DFT results

- AlGaIn2O6 (R3), +2.25% shear deformation between [1-100] and [0001]: HSE06@PBE theoretical lowest direct bandgap 3.492 eV
- AgHf2 (I4/mmm): GGA-PBEsol lowest zone-centre optic mode frequency (negative when imaginary) 109.3 1/cm
- HfSrO3 (P4/mbm), -0.75% [110] uniaxial strain: GGA-PBEsol strain energy per atom 0.753 meV/atom, applied uniaxial stress (σ > 0 for tension) -2.159 GPa
- SnCSi2O8 (Pmmm): GGA-PBE mean atomic volume 9 Å³ per atom
- ordered Sn0.125Ge0.875 (Cm): LDA formation energy from the elements 0.1 eV per atom
- NbHf4N5 (R-3m): rev-vdW-DF2 formation energy from the elements -1.9 eV per atom
- Pd3Rb2Se4 (Fddd): GGA-PBEsol theoretical lowest direct bandgap 0.961 eV
- Na2PtO2 (Immm), +1.5% uniaxial strain along [001]: HSE06 (remark: doubtful: the k-points may have missed a band edge, or a crossing of bands) theoretical energy gap 3.1 eV
- InKTe2 (I4/mcm), (110)-plane biaxial strain: +4.5%, cell clamped out of plane: PET-MAD-S 1.6 (machine-learned potential) strain energy per atom 20.62 meV/atom, average in-plane stress (tensile positive) 1.905 GPa
- V2In2O3S3 (C2), ↑↓↑↓ spin stacking of (100) planes: GGA-PBE density 4.647 g/cc, mean nearest-neighbour distance 2.140 Å
- TiAsCl (P3m1), (0001)-plane biaxial strain: +3%: LDA lowest zone-centre optic mode frequency (negative when imaginary) 149.5 1/cm
- Cd3B2Sn3C2 (P-6m2), (0001)-plane biaxial strain: -0.8%: GGA-PBE strain energy per atom 1.369 meV/atom, average in-plane stress (tensile positive) -1.350 GPa
- NbAlO4 (P-4m2), under 10 GPa: GGA-PBE (remark: doubtful) electron effective mass 0.71 m_e
- SnCo3PtS2 (R-3m), -1.6% [0001] uniaxial strain: GGA-PBEsol (remark: doubtful) near-Fermi-level density of states (DOS, window half-width ≈ 0.2 eV) 0.871 states/eV per atom, spin polarization near the Fermi level -8.32 %
- ordered In0.5Ga1.5O3 (Cm), (010)-plane biaxial strain: +4.5%, cell clamped out of plane: GGA-PBE average in-plane stress (tensile positive) 11.72 GPa
- CdZnS2 (P-4m2), on the lattice of CdZnSe2: GGA-PBEsol theoretical lowest direct bandgap 0.967 eV
- Sn5Ge3Pb2 (Cm): GGA-PBE average nearest-neighbor distance at the 4-coordinate Pb site 2.875 Å
- Al2Nb3HfC2 (P3m1): LDA theoretical energy gap 0.0 eV
- HfNbO4 (P-4m2), +2% uniaxial strain along [001], other dimensions held: GGA-PBEsol theoretical energy gap 0.0 eV
- CuAgO (Cmme): GGA-PBEsol (remark: doubtful) formation energy from the elements -0.3 eV per atom
- FeBiLaScO6 (R3), +1.5% [0001] uniaxial strain: GGA-PBE (remark: not the ground state) maximum atom-resolved spin moment 3.932 Bohr magnetons
- LiAs (P4/mmm): r²SCAN mean atomic volume 16 Å³ per atom; vs lab value: LiAs (P21/c): volume 18.01 Å³/atom (diffraction)
- Y3ScCu4 (Im-3m), -3% biaxial strain in the (001) plane: GGA-PBE near-Fermi-level density of states (DOS, window half-width ≈ 0.2 eV) 0.635 states/eV per atom, average in-plane stress (tensile positive) -3.619 GPa
- PtPdSe2S2, sheet, +0.8% biaxial strain in its plane: AM05 electron effective mass 0.61 m_e